Simulation summary

Compound	Symmetry	System	Method	Remark	Result	observed
VNi6Sn	P4/mmm	-	BEEF-vdW	-	N(E) within ~0.2 eV of EF 0.779 states/eV per atom	-
Co2FeAl	Fm-3m	-3.6% uniaxial strain along [001]	HSE06	-	N(E) within ~0.2 eV of EF 0.278 states/eV per atom; spin polarization around the Fermi energy 2.82 %; largest on-site spin moment 3.163 Bohr magnetons; ΔE vs. the undeformed cell 9.796 meV/atom; uniaxial stress σ (positive in tension) -8.095 GPa	CoFe0.5Al0.5 (Pm-3m): ordered moment = 2.68 μB (film, 10 nm, for Fe, 300 K, XMCD sum rules)
cubic YAg4Al intermetallic	F-43m	on the lattice of YAg4In	r²SCAN	doubtful: the average over energy may be far from the value at the Fermi level itself, and can even change the other way	N(E) within ~0.2 eV of EF 0.193 states/eV per atom	-
monoclinic In2Sb2SeSTe4	P2/m	-	rVV10	-	N(E) within ~0.2 eV of EF 0.354 states/eV per atom; Hill shear modulus 14.87 GPa; VRH-averaged elastic modulus E 39.20 GPa; VRH Poisson's ratio 0.318	-
LaNiCuSi	P-6m2	-	SCAN+rVV10	-	N(E) within ~0.2 eV of EF 0.706 states/eV per atom	-
orthorhombic MoIr5 intermetallic	Cmmm	at 8 GPa	r2SCAN+SOC	-	N(E) within ~0.2 eV of EF 0.673 states/eV per atom	-
ThCr2Si2-type LaCo2Si2	I4/mmm	-	BEEF-vdW	-	N(E) within ~0.2 eV of EF 0.849 states/eV per atom	-
cubic Ca4Pt intermetallic	Pm-3m	-	GGA-PBEsol	-	N(E) within ~0.2 eV of EF 0.659 states/eV per atom	-